Simulation summary

Within r2SCAN, CsLiWO₄ in P2₁3 (non-spin-polarized) is found to have a formation energy per atom of -2.42 eV/atom.
BaNi₂Si in P6₃/mmc was studied in r2SCAN, where its formation energy per atom equals -0.44 eV/atom.
Within r²SCAN+rVV10, CsHgSbSe₃ in Cmcm is found to have a formation energy per atom of -0.62 eV/atom.
KTa₄O₉F₃ in P2₁3 was studied in r2SCAN, where its formation energy per atom equals -3.17 eV/atom.
Within r2SCAN, Cu2ScIrS4 in Pm is found to have a formation energy per atom of -0.85 eV/atom.
Ca₂BiVO₆ in Cmc2₁ was studied in r2SCAN, where its formation energy per atom equals -2.71 eV/atom.
CrB-type HfAl was studied in r²SCAN+rVV10, where its formation energy per atom equals -0.45 eV/atom. Experimentally, it has a formation enthalpy of -79.79 kJ/mol (direct synthesis calorimetry).
Li₃AlSb₂ in Ibam was studied in r²SCAN+rVV10, where its formation energy per atom equals -0.55 eV/atom.